First-principles data

CrTiCN (space group P4/mmm, No. 123) by PBEsol → lowest q = 0 optical phonon frequency ν_opt (minus sign if imaginary) 226.8 cm-1
ordered Ta0.5Nb0.5P (space group R-3m, No. 166) by MACE-MPA-0 (machine-learned potential) → isotropic shear modulus μ (Hill approximation) 84.53 GPa, polycrystalline Young's modulus (Hill) 217.9 GPa, stiffness matrix element C11 266.7 GPa, stiffness matrix element C12 87.26 GPa, stiffness matrix element C13 147.6 GPa, stiffness matrix element C33 261.4 GPa
PaIr3 intermetallic (space group Pm-3m, No. 221), under biaxial strain of -2.4% in the (001) plane by PET-MAD-S 1.6 (machine-learned potential) → strain-induced change in total energy 24.97 meV/atom, ⟨σ_∥⟩ (tension positive) -10.45 GPa
S (space group Pm-3m, No. 221) by PBE → average DOS within approximately ±0.2 eV of the Fermi level 0.443 states/eV per atom, Fermi velocity averaged over the Fermi surface 15.02 10⁵ m/s
HfMoN2 (space group P-3m1), at 7.5 GPa by AM05 (remark: doubtful) → average DOS within approximately ±0.2 eV of the Fermi level 0.250 states/eV per atom
PtNi3 intermetallic (space group C2/m, No. 12), under uniaxial strain of +2% in the [010] direction by PBE → distance from Ni to its farthest first-shell neighbor 2.788 Å, mean transverse strain ε_trans -0.735 %
gallium nitride (GaN) by PET-MAD-S 1.6 (machine-learned potential) → isotropic shear modulus μ (Hill approximation) 109.4 GPa, polycrystalline Young's modulus (Hill) 275.1 GPa, stiffness matrix element C11 348.1 GPa, stiffness matrix element C12 126.2 GPa, stiffness matrix element C13 91.92 GPa, stiffness matrix element C33 381.6 GPa [observed: shear modulus 121 GPa (hexagonal, Voigt average of measured single-crystal stiffnesses), Young's modulus 290 GPa, C11 390 GPa (single crystal, 300 K), C12 145 GPa (wurtzite), C13 106 GPa (wurtzite), C33 399 GPa (wurtzite)]
AuSbV2O7 (space group C2, No. 5), under biaxial strain of -1.5% in the (001) plane by PBEsol → calculated minimum vertical band gap 1.775 eV
Sn3GeSi2 (space group P3m1, No. 156), under biaxial strain of -0.5% in the (10-10) plane by PBE → cell volume per atom 28.3 Å³ per atom
lanthanum oxide (La2O3) (space group P-3m1, No. 164), in the Y2O3 lattice by HSE06@PBE → calculated electronic band gap 5.21 eV [observed: unstrained La2O3 (hexagonal, P-3m1): band gap 5.8 eV]
AgNi (space group P3m1) by PBEsol → average DOS within approximately ±0.2 eV of the Fermi level 1.118 states/eV per atom, Fermi velocity averaged over the Fermi surface 2.511 10⁵ m/s, near-E_F spin polarization -65.98 %, maximum local spin moment 0.546 μB
CaCuP (space group P63/mmc) by PBE → theoretical density 3.984 g/cm³, mean nearest-neighbour (NN) spacing 2.576 Å, unit-cell parameter a 4.042 Å, lattice parameter c 7.931 Å, mean bond length between the Ca site and its 12 nearest neighbours 3.062 Å [observed: a = 4.055 Å (X-ray diffraction)]
Na2LiF3 (space group P-3m1), -2% biaxial strain in the (0001) plane by RPBE → strain-induced change in total energy 3.120 meV/atom, ⟨σ_∥⟩ (tension positive) -2.019 GPa
In2PSb (space group R3m), +1.5% uniaxial strain along [0001] by CHGNet 0.3.0 (machine-learned potential) → strain-induced change in total energy 0.541 meV/atom, σ (uniaxial, tension positive) 0.332 GPa
Fe5Co4Ni intermetallic (space group R-3m, No. 166), (0001)-plane biaxial strain: +2.25%, cell clamped out of plane by PBEsol → mean nearest-neighbour (NN) spacing 2.414 Å, distance from nickel to the closest atom in its first coordination shell 2.437 Å, distance from Ni to its farthest first-shell neighbor 2.478 Å
Ni2CoPtAl4 (space group P4/mmm) by r2SCAN → cell volume per atom 12.3 Å³ per atom
yttrium scandium indium nitride (Y3Sc2InN6) (space group P2/m, No. 10) by PET-OMat-S+D3(BJ) (machine-learned potential) → isotropic shear modulus μ (Hill approximation) 114.3 GPa, polycrystalline Young's modulus (Hill) 280.7 GPa, Poisson's ratio ν_H in the Hill approximation 0.228, longitudinal sound velocity v_l (polycrystalline) 7.430 km/s, transverse elastic wave velocity in the polycrystal 4.410 km/s, elastic-constant Debye temperature T_D 617.1 K
LiHfZr2 (space group Pmm2), at 3 GPa by PBEsol → cell volume per atom 20.1 Å³ per atom
defect antifluorite Li6CoO4 by rigid-ion Morse (force field) → cell volume per atom 9.1 Å³ per atom
barium chromium antimonide (BaCrSb2) (space group I4/mmm, No. 139) by PBEsol → formation energy per atom -0.39 eV atom⁻¹
barium ruthenium oxide (Ba3Ru2O7) (space group I4/mmm, No. 139) by r2SCAN → net magnetic moment μ 0.36 μB/atom
L12 TiRh3 by PBEsol → cell volume per atom 13.7 Å³ per atom [observed: volume 13.96 Å³/atom (diffraction)]
SnSi6C7 (space group R3m, No. 160), under uniaxial strain of +1.2% in the [0001] direction by PBEsol → cell volume per atom 11.2 Å³ per atom
strontium titanium ruthenium oxide (Sr3TiRu2O9) (space group Cmmm, No. 65) by PBE → net magnetic moment μ 0.25 μB/atom
Sn2GeC (space group P-4m2, No. 115), under biaxial strain of +2% in the (001) plane by PET-OMat-S (machine-learned potential) → cell volume per atom 23.1 Å³ per atom
IrRhCo2 intermetallic (space group Cm, No. 8), under uniaxial strain of +1% in the [010] direction by PBEsol → unit-cell parameter a 8.572 Å, cell parameter along the b axis 2.649 Å, lattice parameter c 4.386 Å, theoretical density 14.03 g/cm³, mean nearest-neighbour (NN) spacing 2.524 Å, distance from rhodium to the closest atom in its first coordination shell 2.530 Å
La2FeAl8 intermetallic (space group P4/mmm, No. 123) by MACE-MPA-0 (machine-learned potential) → lowest q = 0 optical phonon frequency ν_opt (minus sign if imaginary) 89.46 cm-1
Zr3TiO6Te2 (space group Pm) by PBEsol (remark: doubtful: it includes the strain energy of another functional's geometry) → formation energy per atom -2.56 eV atom⁻¹
layered perovskite Li2La2Ti3O10, at a pressure of 8 GPa by PBEsol → effective mass of electrons 0.57 m0
MgLa6In intermetallic (space group P4/mmm, No. 123) by PET-OMAD-S (machine-learned potential) → cell volume per atom 31.2 Å³ per atom
ordered Nb0.4Ta0.6 (space group I4/mmm, No. 139) by LDA → average DOS within approximately ±0.2 eV of the Fermi level 1.439 states/eV per atom
GeBi2SeTe3 (space group Imm2, No. 44) by PBE (remark: doubtful: the gap is so narrow that the bands may be crossed or inverted) → calculated minimum vertical band gap 0.166 eV